Computed values

At the PET-OMat-S (machine-learned potential) level, Fe3Co3PdNi5 intermetallic in Pmm2, No. 25 shows a volume of 11.4 Å³ per atom. At the DFT-r2SCAN level, ordered Ti2MnRh2AuAl1.5Ga0.5 in Fmm2, No. 42 (+3% axial strain in the [010] direction) shows a volume of 14.3 Å³ per atom. According to DFT-r2SCAN, the cobalt gallium germanide CoGaGe in Pnma, No. 62 (-0.75% (001) biaxial strain) has a volume of 14.2 Å³ per atom. According to DFT-PBEsol, Sr2PtCu in P63/mmc (-1.5% biaxial strain in the (0001) plane) has a volume of 30.4 Å³ per atom. According to CHGNet 0.3.0 (machine-learned potential), TiMnFePt intermetallic in Pmmm, No. 47 (-1.2% axial strain in the [001] direction) has a volume of 13.7 Å³ per atom. According to DFT-r2SCAN, the yttrium aluminum gallium nitride YAl2GaN4 in Cmmm, No. 65 has a volume of 10.3 Å³ per atom. At the CHGNet 0.3.0 (machine-learned potential) level, the strontium manganese tungsten oxide Sr2MnWO6 in P21/c, No. 14 (remark: not the ground state) shows a volume of 13.5 Å³ per atom. Experimentally, Sr2MnWO6 (P21/c) has a volume of 12.92 Å³/atom (diffraction). At the GFN1-xTB (tight binding) level, In4GaP4Bi in R3m, No. 160 (-1% (0001) biaxial strain) shows a volume of 27.8 Å³ per atom. At the optB88-vdW level, La3Ru2Zn4 intermetallic in C2/m, No. 12 shows a volume of 22.7 Å³ per atom. According to DFT-r2SCAN, the lanthanum zirconium silicide LaZr2Si in Cmcm, No. 63 has a volume of 24.9 Å³ per atom. At the HSE06+D3 level, alpha-N in Pa-3, No. 205 (P = 2 GPa) (remark: doubtful: the pseudopotential, basis or grid may have caused an error) shows a volume of 17.0 Å³ per atom. According to DFT (LDA), the chromium silicide CrSi in Pm-3m, No. 221 has a volume of 11.2 Å³ per atom. In experiments on CrSi (P213), the volume is 12.33 Å³/atom (diffraction). At the DFT-PBEsol level, the strontium cobalt nickel fluoride SrCo2NiF8 in P2/m, No. 10 (remark: not the ground state) shows a volume of 12.9 Å³ per atom. According to DFT-r2SCAN, Nb2RuCo3 intermetallic in R-3m, No. 166 has a volume of 13.2 Å³ per atom. According to DFT-r2SCAN, AgTlO2 in R-3m (+3.6% biaxial strain in the (11-20) plane) has a volume of 16.9 Å³ per atom. At the PET-OMat-S (machine-learned potential) level, O3-NaScO2 in R-3m shows a volume of 12.0 Å³ per atom. When it is measured, the volume is 11.77 Å³/atom (diffraction). At the r2SCAN+D3(BJ) level, SnPt2STe4Se in Cm, No. 8 shows a volume of 25.8 Å³ per atom. According to DFT-r2SCAN, Ba3GeBr2 in Immm has a volume of 39.5 Å³ per atom. At the DFT (LDA) level, K2NaBi intermetallic in P63/mmc, No. 194 shows a volume of 36.1 Å³ per atom. According to PET-OMat-S (machine-learned potential), the lead cadmium selenide PbCd4Se5 in R3m, No. 160 has a volume of 31.8 Å³ per atom. According to PET-OMat-S (machine-learned potential), AlB2As3 in P63mc, No. 186 has a volume of 16.9 Å³ per atom. According to DFT-PBEsol, calcite-type MnCO3 (-2% axial strain in the [0001] direction) has a volume of 9.9 Å³ per atom. As measured, unstrained MnCO3 (R-3c) has a volume of 10.29 Å³/atom (295 K, diffraction). At the DFT-r2SCAN level, SiC in P-4m2, No. 115 (+0.5% (001) biaxial strain) shows a volume of 10.7 Å³ per atom. When unstrained SiC (R3m) is measured, the volume is 10.35 Å³/atom (diffraction). At the BEEF-vdW level, Ni3Co2 intermetallic in Cmmm, No. 65 shows a volume of 11.2 Å³ per atom. According to DFT-PBEsol, In5GaP5As in P3m1, No. 156 has a volume of 25.0 Å³ per atom. At the MACE-MPA-0 (machine-learned potential) level, the magnesium indium cobalt chloride MgInCoCl6 in P312, No. 149 shows a volume of 25.4 Å³ per atom. According to r2SCAN+D3(BJ), C10H4Cl2N2S in P-1, No. 2 (P = 1.5 GPa) has a volume of 11.4 Å³ per atom. In the lab, C10H4Cl2N2S (P-1) at ambient pressure shows a volume of 13.25 Å³/atom (299 K, diffraction). According to BLYP, L12 Cu3Ag has a volume of 14.4 Å³ per atom. At the DFT-PBEsol level, ordered Ga0.5In0.5S in R-3m, No. 166 shows a volume of 20.2 Å³ per atom. According to DFT-PBEsol, Al3RhCo4Ir4 intermetallic in P2/m, No. 10 has a volume of 12.5 Å³ per atom. At the DFT-r2SCAN level, W2GePt3 in Cm, No. 8 shows a volume of 15.2 Å³ per atom. At the DFT-HSE06 level, NbWRu2Rh2 in Imm2 shows a volume of 15.0 Å³ per atom.